Computed values

We ran HSE on 4H-SiC (space group #186) and found that its computed direct band gap is 4.38 eV. When SiC (3C, F-43m) is measured, the smallest direct gap is 6.0 eV (298 K). When CaScPd2 (space group P4/mmm) is calculated with r²SCAN, the volume per atom is 19.7 Å^3/atom. When SrCuHf$_{7}$O$_{16}$ (space group #1) is calculated with PBE0, the computed energy gap is 4.45 eV. We ran r²SCAN on Ni$_{3}$B (space group #62) and found that its calculated density is 8.48 g cm⁻³, its atomisation energy per atom is 5.28 eV/atom and its DOS at E$_{F}$ is 0.65 per eV per atom. Experimentally, Ni3B (Pnma) has a density of 8.19 g/cm³ (X-ray). When SrZn(CO3)2 (space group R-3) is calculated with r2SCAN+rVV10, the calculated density is 3.98 g cm⁻³, the energy above the convex hull of competing phases is 29 meV/atom and the atomisation energy per atom is 5.63 eV/atom. We ran r2SCAN+rVV10 on Li$_{2}$PdBr$_{4}$ (space group #64) and found that its volume per atom is 22.9 Å^3/atom. We ran HSE06, as a correction to r2SCAN on the GdScO$_{2}$ (01$\bar{1}$2) surface (space group #166) and found that its HSE06 electron affinity is 2.04 eV and its E$_{vac}$ − E$_{VBM}$ (HSE06) is 2.63 eV. We ran the study of a defect (r2SCAN, along one configuration coordinate) on As on S's site in CuCdAlS3 (space group Cm) and found that its FWHM of the defect emission band at 300 K is 0.22 eV. When ordered Cd$_{0.5}$Zn$_{0.5}$Sb (space group #19) is calculated with r²SCAN, the electronic part of the relative permittivity at the r²SCAN level is 22.07. When the Zr$_{3}$N$_{2}$ (01$\bar{1}$2) surface (space group #167) is calculated with BEEF-vdW, on RPBE's structures, the E$_{ads}$(O) from BEEF-vdW is -3.05 eV. When As2S3 (space group Pnma) is calculated with HSE06+D3, the enthalpy of formation is -0.12 eV/atom. As measured, As2S3 (orpiment, P21/c) has a formation enthalpy of -88.7 kJ/mol (single crystal, 298 K). We ran r2SCAN+rVV10 on α-CoV$_{2}$O$_{6}$ (space group #12) and found that its shear modulus of elasticity is 50 GPa and its Young's modulus is 126 GPa. When Gd$_{2}$TiO$_{5}$ (space group #62) is calculated with HSE, the computed direct band gap is 5.25 eV and the bandgap calculated with spin–orbit coupling (SOC) is 5.13 eV. When BN (space group #216) is calculated with r2SCAN+rVV10, the volume per atom is 5.9 Å^3/atom. In the lab, it shows a volume of 5.91 Å³/atom (diffraction). We ran r²SCAN on the (20-21) surface of SrMg2As2 (space group P-3m1) and found that its E$_{surf}$ is 0.75 J m-2. When ramsdellite TiO$_{2}$ (space group #62) is calculated with HSE, the volume per atom is 11.3 Å^3/atom. As measured, TiO2 (Pnma) has a volume of 11.43 Å³/atom (diffraction).